Computed values

| Crystal | Theory | Average volume per atom [Å³ per atom] | experiment |
|---|---|---|---|
| Pd | AM05 | 14.5 | volume = 14.75 Å³/atom (diffraction) |